We ran r2SCAN+rVV10 on monoclinic BiFIO6P (P2_1/c) and found that its cell volume per atom is 13.7 Å^3/atom.

When orthorhombic Al2BeS6Si (Cmc2_1) is calculated with HSE06+D3, the cell volume per atom is 17.3 Å^3/atom.

When trigonal As5Bi3CaGe3O24 (P3) is calculated with r2SCAN, the cell volume per atom is 11.8 Å^3/atom.

When hexagonal AsInSe2Ta2 (P-6m2) is calculated with r2SCAN+rVV10, the cell volume per atom is 21.3 Å^3/atom.

When tetragonal Ba3O5Ti (P4/ncc) is calculated with r2SCAN+U, the cell volume per atom is 17.9 Å^3/atom.

When orthorhombic Mn2O9PbSi2Sr (Pca2_1) is calculated with r2SCAN+U, the cell volume per atom is 12.8 Å^3/atom.

We ran HSE06 on Hf3O3N2 (R-3m) and found that its cell volume per atom is 11.5 Å^3/atom.

We ran r2SCAN on monoclinic LaO8SmTa2 (C2) and found that its cell volume per atom is 13.3 Å^3/atom.

We ran r2SCAN on orthorhombic BCuS2 (Pna2_1) and found that its cell volume per atom is 14.1 Å^3/atom.

We ran r2SCAN on Sb2O(SO4)2 (C2/c) and found that its cell volume per atom is 13.8 Å^3/atom. Experiment gives Sb2O(SO4)2 (P41212) a volume of 14.23 Å³/atom (diffraction).

When YCuO2 (P2/c) is calculated with r2SCAN, the cell volume per atom is 14.4 Å^3/atom.

We ran r2SCAN on tetragonal GaNbO6Sr2 (I4/m) and found that its cell volume per atom is 12.3 Å^3/atom.

We ran r2SCAN on V2O3 (Pbcn) and found that its cell volume per atom is 9.7 Å^3/atom. In experiments on V2O3 (R-3c), the volume is 9.91 Å³/atom (diffraction).

We ran r2SCAN on AlC3Ti2V2 MAX phase and found that its cell volume per atom is 11.1 Å^3/atom.

When monoclinic CuMoO6Ta (C2) (spin polarisation off) is calculated with r2SCAN, the cell volume per atom is 11.8 Å^3/atom.

We ran r2SCAN+rVV10 on tetragonal AgAsIn2Te2 (I-4m2) and found that its cell volume per atom is 31.6 Å^3/atom.